Simulation summary

* Ta4Nb3 (space group P6/mmm, no. 191), (0001) biaxial strain, ε = -2.4%: PBEsol atomic volume 17 Å³/atom
* chalcopyrite CdGeAs2 (space group I-42d): PET-OMAD-S (machine-learned potential) atomic volume 25 Å³/atom
* CaBiAsO6 (space group P312): MACE-MPA-0 (machine-learned potential) atomic volume 14 Å³/atom
* Cd5Ag (space group P-6m2, no. 187): vdW-DF atomic volume 23 Å³/atom
* In3NPAs (space group P3m1), at 4 GPa: rMS-RPBEl atomic volume 22 Å³/atom
* Pd2B (space group Pnnm, no. 58): vdW-DF-cx atomic volume 13 Å³/atom [lab value: volume 12.47 Å³/atom (diffraction)]
* ZrTiFeAl3 (space group R3m): AM05 atomic volume 16 Å³/atom
* TaIrSi (space group F-43m, no. 216): BEEF-vdW atomic volume 18 Å³/atom [lab value: TaIrSi (Pnma): volume 14.64 Å³/atom (diffraction)]
* Hf2ZrCuN (space group P4/mmm, no. 123): r2SCAN-L atomic volume 17 Å³/atom
* ZrAuCuIn (space group F-43m): HSE03 atomic volume 18 Å³/atom
* YAu (space group Cmcm, no. 63): LDA atomic volume 22 Å³/atom [lab value: YAu (Pm-3m): volume 22.54 Å³/atom (diffraction)]
* Cu2InGaSe4 (space group I-4, no. 82): LDA atomic volume 22 Å³/atom
* fcc Au: PBEsol atomic volume 17 Å³/atom [lab value: volume 16.88 Å³/atom (293 K, diffraction)]
* K2HgSiSe4 (space group I-42m, no. 121): PBEsol atomic volume 27 Å³/atom
* HfWSi (space group Ima2, no. 46): OFR2 atomic volume 16 Å³/atom
* Mg2LaZnHg (space group Cmcm): PBEsol atomic volume 24 Å³/atom
* AcAg2BS4 (space group I222, no. 23), uniaxial strain ε = -1.2% along [100]: HSE06 atomic volume 20 Å³/atom
* Au2SiSe3 (space group Cmc2_1, no. 36): PET-OMAD-S (machine-learned potential) atomic volume 25 Å³/atom
* Pb4GeSn3 (space group Amm2, no. 38), (010) biaxial strain, ε = -0.8%: PBEsol atomic volume 36 Å³/atom
* Nb7Au (space group P4/mmm, no. 123): HSE06 atomic volume 18 Å³/atom
* Y3Sc2InN6 (space group C2/m, no. 12), uniaxial strain ε = +2.4% along [010]: r2SCAN atomic volume 13 Å³/atom
* Sr2PCl (space group R-3m): LDA atomic volume 28 Å³/atom
* BaAsSi (space group P-6m2): AM05 atomic volume 27 Å³/atom
* In4P3As (space group P3m1, no. 156), uniaxial strain ε = +1.6% along [0001]: PET-MAD-S 1.6 (machine-learned potential) atomic volume 27 Å³/atom
* Sr4SbTe2Cl (space group I4/mmm): r2SCAN atomic volume 36 Å³/atom
* Ga5P4Sb (space group R3m, no. 160): r2SCAN+rVV10 atomic volume 22 Å³/atom
* wurtzite BP (space group P63mc), +1.6% uniaxial strain along [0001]: GFN1-xTB (tight binding) atomic volume 12 Å³/atom [lab value: unstrained BP (F-43m): volume 11.77 Å³/atom (diffraction)]
* TeO2 (space group P4_2/mbc, no. 135): r2SCAN+D4 atomic volume 16 Å³/atom [lab value: TeO2 (P41212): volume 14.70 Å³/atom (diffraction)]
* fluorite-type LaH2: r2SCAN+D4 atomic volume 15 Å³/atom [lab value: volume 15.09 Å³/atom (diffraction)]
* CsAcSeTe (space group R3m): HSE06 atomic volume 42 Å³/atom
* SnPt2Se6 (space group P-3m1, no. 164), (0001) biaxial strain, ε = +1%: r2SCAN+D3(BJ)+SOC atomic volume 23 Å³/atom
* ScHgZnAl (space group F-43m): PBEsol+SOC atomic volume 18 Å³/atom